C18H18Br2O10 (P-1): theory against experiment

### Volume
| source | value | notes |
|---|---|---|
| r2SCAN+rVV10 | 9.83 Å³/atom | calculated |
| expt. | 10.44 Å³/atom | 120 K, diffraction |